Calculated properties

[PBEsol] MnFePdNi5 (P4/mmm, #123), -0.8% (100) biaxial strain: cell parameter along the c axis = 7.022 Å, mass density = 9.414 g/cm³, mean distance to the closest neighbouring atom = 2.454 Å, minimum first-shell distance around Mn = 2.533 Å, longest center-to-vertex distance in the Mn coordination polyhedron = 2.591 Å, relative change in the (100) interplanar spacing = 0.868 %
[PBEsol] RuCoNiSi6 (P3m1, #156), +0.5% (10-10) biaxial strain: cell parameter along the c axis = 9.647 Å, mass density = 5.324 g/cm³, mean distance to the closest neighbouring atom = 2.313 Å, minimum first-shell distance around Si = 2.263 Å, longest center-to-vertex distance in the Si coordination polyhedron = 2.978 Å, relative change in the (10-10) interplanar spacing = -0.615 %
[PBE+D3(BJ)] CuSnO2 (P4mm), +1.5% uniaxial strain along [100]: cell parameter along the c axis = 4.004 Å, mass density = 5.913 g/cm³, mean distance to the closest neighbouring atom = 2.035 Å, minimum first-shell distance around Sn = 2.256 Å, longest center-to-vertex distance in the Sn coordination polyhedron = 2.272 Å, average strain perpendicular to the loading direction = -0.771 %
[PBEsol] MnCoPt6 (P4mm, #99), uniaxial strain ∥ [100]: +1.5%: cell parameter along the c axis = 7.673 Å, mass density = 18.56 g/cm³, mean distance to the closest neighbouring atom = 2.699 Å, minimum first-shell distance around Co = 2.677 Å, longest center-to-vertex distance in the Co coordination polyhedron = 2.743 Å, average strain perpendicular to the loading direction = -0.511 %
[r2SCAN] MgSnO2 (P42mc, #105) (remark: doubtful): cell parameter along the c axis = 9.482 Å
[PBE] AgInPCl (P3m1), +3% biaxial strain in the (10-10) plane: cell parameter along the c axis = 7.298 Å, mass density = 4.248 g/cm³, mean distance to the closest neighbouring atom = 2.498 Å, minimum first-shell distance around Cl = 2.634 Å, longest center-to-vertex distance in the Cl coordination polyhedron = 2.994 Å, relative change in the (10-10) interplanar spacing = -2.098 %
[PBEsol] MnFeCo (I4mm, #107), uniaxial strain ∥ [100]: -1% (remark: doubtful): cell parameter along the c axis = 8.570 Å
[PBEsol] Na2PtH4 (I4/mmm, #139), +3% (100) biaxial strain: cell parameter along the c axis = 6.846 Å, mass density = 4.342 g/cm³, mean distance to the closest neighbouring atom = 1.897 Å, minimum first-shell distance around Pt = 1.651 Å, longest center-to-vertex distance in the Pt coordination polyhedron = 1.651 Å, relative change in the (100) interplanar spacing = -1.265 % [measured: unstrained Na2PtH4 (I4/mmm): a = 5.27, c = 6.8 Å (diffraction)]
[PBEsol] SnGeTe2 (P4/mmm), +1% biaxial strain in the (100) plane: cell parameter along the c axis = 6.184 Å, mass density = 6.405 g/cm³, mean distance to the closest neighbouring atom = 3.060 Å, minimum first-shell distance around Sn = 3.060 Å, longest center-to-vertex distance in the Sn coordination polyhedron = 3.092 Å, relative change in the (100) interplanar spacing = -0.556 %
[PBE] Nd2SbO2 (I4/mmm), +2% biaxial strain in the (110) plane: cell parameter along the c axis = 13.98 Å [measured: unstrained Nd2SbO2 (I4/mmm): c = 13.555 Å (single crystal, 293 K, single-crystal X-ray diffraction)]
[PBEsol] Mn2FeNi (P4mm), +1.5% uniaxial strain along [100] (remark: doubtful): cell parameter along the c axis = 6.955 Å, mass density = 8.791 g/cm³, mean distance to the closest neighbouring atom = 2.443 Å, minimum first-shell distance around Fe = 2.446 Å, longest center-to-vertex distance in the Fe coordination polyhedron = 2.486 Å, average strain perpendicular to the loading direction = -0.289 %
[PBEsol] Li2NbBiO6 (R3), -0.8% uniaxial strain along [1-100]: cell parameter along the c axis = 14.30 Å, mass density = 5.815 g/cm³, mean distance to the closest neighbouring atom = 2.011 Å, minimum first-shell distance around Bi = 2.068 Å, longest center-to-vertex distance in the Bi coordination polyhedron = 2.203 Å, average strain perpendicular to the loading direction = 0.288 %
[PBEsol] Be2Zn3S4Se (R3m, #160), uniaxial strain ∥ [11-20]: +2.4%: cell parameter along the c axis = 45.19 Å, mass density = 3.897 g/cm³, mean distance to the closest neighbouring atom = 2.197 Å, minimum first-shell distance around Be = 2.081 Å, longest center-to-vertex distance in the Be coordination polyhedron = 2.271 Å, average strain perpendicular to the loading direction = -0.644 %
[PBE] ordered Hf0.75Zr0.25O2 (P-4m2, #115), uniaxial strain ∥ [100]: +1%: cell parameter along the c axis = 10.48 Å, mass density = 9.210 g/cm³, mean distance to the closest neighbouring atom = 2.067 Å, minimum first-shell distance around Zr = 2.069 Å, longest center-to-vertex distance in the Zr coordination polyhedron = 2.085 Å, average strain perpendicular to the loading direction = -0.336 %
[rev-vdW-DF2] GeZnSSe (P-6m2, #187) (remark: doubtful): cell parameter along the c axis = 16.23 Å
[r2SCAN] ordered PdSe0.75S1.25 (R3, #146), +2% (10-10) biaxial strain: cell parameter along the c axis = 10.64 Å, mass density = 6.083 g/cm³, mean distance to the closest neighbouring atom = 2.263 Å, minimum first-shell distance around S = 2.029 Å, longest center-to-vertex distance in the S coordination polyhedron = 2.594 Å, relative change in the (10-10) interplanar spacing = -2.433 %
[PBE+D3(BJ)] HgZn2PSb (P4mm) (remark: doubtful): cell parameter along the c axis = 7.889 Å, mean bond length between the Sb site and its 5 nearest neighbours = 2.811 Å
[PBEsol] ordered MgSn0.5Si0.5N2 (I-4, #82), -3% (100) biaxial strain: cell parameter along the c axis = 8.534 Å, mass density = 4.416 g/cm³, mean distance to the closest neighbouring atom = 1.868 Å, minimum first-shell distance around Sn = 2.043 Å, longest center-to-vertex distance in the Sn coordination polyhedron = 2.051 Å, relative change in the (100) interplanar spacing = 2.930 %
[r2SCAN] KCo2In9 (P6/mmm, #191), +3% (10-10) biaxial strain: cell parameter along the c axis = 4.362 Å, mass density = 6.762 g/cm³, mean distance to the closest neighbouring atom = 2.806 Å, minimum first-shell distance around K = 3.788 Å, longest center-to-vertex distance in the K coordination polyhedron = 4.511 Å, relative change in the (10-10) interplanar spacing = -2.077 % [measured: unstrained KCo2In9 (P6/mmm): a = 8.791, c = 4.236 Å (293 K, diffraction)]
[PBE+D3(BJ)] ordered In0.5Ga0.5AlSe3 (P-3m1, #164), +3% (10-10) biaxial strain: cell parameter along the c axis = 18.88 Å, mass density = 4.864 g/cm³, mean distance to the closest neighbouring atom = 2.523 Å, minimum first-shell distance around Al = 2.383 Å, longest center-to-vertex distance in the Al coordination polyhedron = 2.464 Å, relative change in the (10-10) interplanar spacing = -2.678 %
[PBEsol] MgGa2GeN4 (I-4, #82), +1.5% (110) biaxial strain: cell parameter along the c axis = 9.235 Å, mass density = 5.148 g/cm³, mean distance to the closest neighbouring atom = 1.930 Å, minimum first-shell distance around Mg = 2.056 Å, longest center-to-vertex distance in the Mg coordination polyhedron = 2.068 Å, relative change in the (110) interplanar spacing = -0.790 %
[PBEsol] defect chalcopyrite CdGa2Te4 (I-4, #82), -1% (100) biaxial strain: cell parameter along the c axis = 11.68 Å, mass density = 5.823 g/cm³, mean distance to the closest neighbouring atom = 2.653 Å, minimum first-shell distance around Cd = 2.806 Å, longest center-to-vertex distance in the Cd coordination polyhedron = 2.807 Å, relative change in the (100) interplanar spacing = 0.988 % [measured: unstrained CdGa2Te4 (I-4): c = 11.8 Å; unstrained CdGa2Te4 (defect chalcopyrite, I-4): density = 5.77 g/cm³]
[PBEsol] Mo2FeB2 (P4/mbm, #127), uniaxial strain ∥ [100]: -1%: cell parameter along the c axis = 3.150 Å, mass density = 8.791 g/cm³, mean distance to the closest neighbouring atom = 2.107 Å, minimum first-shell distance around Mo = 2.299 Å, longest center-to-vertex distance in the Mo coordination polyhedron = 2.317 Å, average strain perpendicular to the loading direction = 0.306 % [measured: unstrained Mo2FeB2 (Si2U3 type, P4/mbm): a = 5.782, c = 3.148 Å; unstrained Mo2FeB2 (P4/mbm): density = 8.441 g/cm³]
[PBEsol] MgZnO2 (I41/amd), -0.5% uniaxial strain along [100]: cell parameter along the c axis = 8.530 Å, mass density = 5.301 g/cm³, mean distance to the closest neighbouring atom = 2.100 Å, minimum first-shell distance around Zn = 2.108 Å, longest center-to-vertex distance in the Zn coordination polyhedron = 2.168 Å, average strain perpendicular to the loading direction = 0.158 %